Formula & Space group & System & Method & Result & lab value \\
\hline
C$_{2}$SeSnZr$_{4}$ & P$\bar{6}$m2 & - & MACE-MPA-0 (machine-learned potential) & G$_{H}$ 88.58 GPa; isotropic Young's modulus in the Voigt–Reuss–Hill (VRH) scheme 221.2 GPa; elastic stiffness constant C$_{11}$ 255.8 GPa; elastic stiffness constant C$_{12}$ 84.15 GPa; elastic stiffness constant C$_{13}$ 93.67 GPa; elastic stiffness constant C$_{33}$ 266.7 GPa & - \\
LaSeSiY & R3m & in the unit cell of LaYGeSe & HISS & N(E) within ~0.2 eV of E$_{F}$ 0.112 states/eV per atom & - \\
Mo$_{3}$S$_{2}$Se$_{3}$Te & Cm & - & DFT-LDA & heat of formation -0.74 eV atom⁻¹ & - \\
Co7Al & Fm-3m & -1.5% uniaxial strain along [001] & GGA-PBEsol & lowest optical phonon frequency at Γ (imaginary shown as negative) 89.76 1/cm & - \\
Ca2Li2HfSe5 & C2/m & - & rev-vdW-DF2 & directionally averaged hole effective mass (harmonic mean) 0.409 m_e & - \\
Sc$_{2}$Zn$_{6}$Zr & P6/mmm & - & MACE-MPA-0 (machine-learned potential) & V/N 17.4 A^3/atom & - \\
wurtzite BP & P6$_{3}$mc & uniaxial strain ε = -2.4% along [0001] & QSGW & theoretical E$_{g}$ (direct) 3.824 eV & BP (F-43m): smallest direct gap 4.25 eV (film, photo- and electroreflectance) \\
InNb$_{3}$ & P6$_{3}$/mmc & - & AM05 & N(E) within ~0.2 eV of E$_{F}$ 1.321 states/eV per atom & - \\
RbScTe$_{2}$ & P$\bar{3}$m1 & - & HSE06 hybrid DFT & theoretical energy gap 1.70 eV & - \\
AsNi$_{2}$ & Immm & - & DFT-LDA & N(E) within ~0.2 eV of E$_{F}$ 0.487 states/eV per atom; mean Fermi velocity ⟨v$_{F}$⟩ 5.301 10⁵ m/s & - \\
orthorhombic B$_{2}$Os & Pmmn & external pressure of 6 GPa & revTPSS & theoretical energy gap 0.00 eV & B2Os (orthorhombic, Pmmn) at ambient pressure: band gap 0 eV (metallic, no gap) \\
ordered Hg$_{0.4}$Zn$_{0.6}$S$_{0.4}$Te$_{0.6}$ & Imm2 & uniaxial strain ε = +2% along [100] & HSE12+SOC & theoretical E$_{g}$ (direct) 0.879 eV; strain energy 2.062 meV/atom; stress along the uniaxial loading direction (positive for tension) 1.205 GPa & - \\
B$_{3}$CNb$_{2}$Zr$_{2}$ & Cmmm & - & r2SCAN meta-GGA & density ρ 6.590 g/cm³; nearest-neighbor distance averaged over all atoms 2.336 Å; cell length a 6.668 Å; cell length b 9.405 Å; cell length c 3.316 Å; ⟨d⟩ from the B site to its 6 NNs 2.361 Å & - \\
GeInS$_{3}$ & C2/m & under biaxial strain of -2% in the (001) plane & r2SCAN+D3(BJ) & V/N 22.3 A^3/atom & - \\
ordered Hg$_{0.25}$Zn$_{0.75}$Te & R3m & - & DD-RSH-CAM & theoretical E$_{g}$ (direct) 1.449 eV & - \\
CCdN$_{2}$ & R$\bar{3}$m & uniaxial strain ε = +0.75% along [11$\bar{2}$0] & optB86b-vdW & V/N 13.3 A^3/atom & unstrained CCdN2 (R-3m): volume 13.10 Å³/atom (diffraction) \\